First-principles data

| Compound | Symmetry | Case | Method | Bulk modulus [GPa] | lab value |
|---|---|---|---|---|---|
| Gd2Pt2In | P4/mbm | - | r2SCAN | 104 | - |
| FeGdSi₂ | Cmcm, orthorhombic | - | r2SCAN | 115 | - |
| C₅MoTiW₃ | R3m, rhombohedral | - | r2SCAN | 366 | - |
| B₂FeTa₂ | P4/mbm, tetragonal | - | r2SCAN | 273 | - |
| CuAu3 | Pmmn | - | r2SCAN | 154 | - |
| cesium hexafluorostannate | P-3m1, trigonal | - | r2SCAN+rVV10 | 30 | - |
| alpha-manganese oxyhydroxide | - | - | r2SCAN+rVV10 | 104 | bulk modulus 84 GPa (powder, energy-dispersive XRD in a multi-anvil press) |
| C₂Mo₂V | Pbcn, orthorhombic | - | r2SCAN | 279 | - |
| HMnSiZr | P4/nmm, tetragonal | treated as non-magnetic | PBE | 152 | - |
| GdKTe₂ | R-3m, rhombohedral | - | r2SCAN | 29 | - |
| GaZr | I4₁/amd, tetragonal | - | PBE | 115 | - |
| ErIr3Si2 | Imma | - | PBE | 202 | - |
| BC₂ClSr | Ama2, orthorhombic | - | r2SCAN | 69 | - |
| LaAcF6 | Pmma | - | r2SCAN+rVV10 | 120 | - |
| gadolinium borate | P2₁, monoclinic | - | r2SCAN+rVV10 | 114 | GdBO3 (monoclinic pseudo-vaterite, C2/c): bulk modulus 170 GPa (nanostructure, 300 K, synchrotron powder XRD in diamond anvil cell) |
| monoclinic europium(II) iodide | - | - | r2SCAN+rVV10 | 19 | - |
| Cl₅HgRb₃ | Fm-3m, cubic | - | r2SCAN+rVV10 | 11 | - |
| Cd₃Cl₂O₂ | P2₁/c, monoclinic | - | r2SCAN | 75 | - |
| Cm₂O₂(CN₂) | P-3m1, trigonal | - | r2SCAN | 115 | - |
| AgMnO₄V | Pc, monoclinic | - | r2SCAN | 53 | - |
| Sm2MgN4S | P4/nmm | - | r2SCAN+rVV10 | 42 | - |
| B₂Mn₂Y | I4/mmm, tetragonal | - | r2SCAN | 122 | - |
| InKTe₂ | I4/mcm, tetragonal | - | r2SCAN | 19 | - |
| PtF2 | Pbca | - | r2SCAN | 113 | - |
| 2H-LiS₂Ta | - | - | r2SCAN | 89 | - |
| AgHgPd₂Te₂ | P4mm, tetragonal | - | r2SCAN+rVV10 | 83 | - |
| B₂Co₂La | I4/mmm, tetragonal | - | PBE | 136 | - |
| Pt₂Rh₆WZn | P4/mmm, tetragonal | - | r2SCAN | 262 | - |
| B₂Ta₃V₂ | Cmmm, orthorhombic | - | r2SCAN | 239 | - |
| Ni4BeSi | P4/mmm | - | r2SCAN | 225 | - |
| GeH₂N₂ | Fdd2, orthorhombic | - | r2SCAN | 33 | - |
| B₄Co₃OsY | Pc, monoclinic | treated as non-magnetic | r2SCAN | 238 | - |